Computed values

According to DFT-r2SCAN, GaCoO3 [Pm-3m] (remark: doubtful) has a largest spin moment on one atom of 1.595 μB.
At the SCAN level, KNaCr2Se4 [C2/m] (ferromagnetic) shows a largest spin moment on one atom of 2.905 μB.
According to PBE+U, Cu4VMn3O8 [C2/m] has a largest spin moment on one atom of 4.510 μB.
According to DFT (LDA), copper chromium disulfide (CuCrS2) [R3m] (+3% (0001) biaxial strain) has a largest spin moment on one atom of 2.930 μB, an energy relative to the unstrained cell of 13.21 meV/atom and a mean in-plane stress, positive in tension of 4.545 GPa. In experiments on unstrained CuCrS2 (R3m), the ordered moment is 2.37 μB (for Cr, by neutron diffraction).
According to PBE+U, MgTl2NiF7 [Imma] has a largest spin moment on one atom of 1.830 μB.
According to DFT-r2SCAN, KNa2Ni2F7 [I4/mmm] has a largest spin moment on one atom of 1.720 μB.
At the PBEsol+U level, MnHfO3 [R3c] shows a largest spin moment on one atom of 4.568 μB.
At the PBE+U level, RbMnOF3 [Pbam] shows a largest spin moment on one atom of 3.730 μB.
At the PBE+U level, Ba4AgV3O12 [Im-3m] shows a largest spin moment on one atom of 0.000 μB.
At the DFT-r2SCAN level, Y4TiMn3O14 [R-3m] shows a largest spin moment on one atom of 2.960 μB.
At the HSEsol level, Na3GdBr6 [R3] (-0.75% uniaxial strain along [0001]) shows a largest spin moment on one atom of 6.870 μB.
At the PBE+U level, EuPd4B4 [P4_2/n] shows a largest spin moment on one atom of 6.690 μB.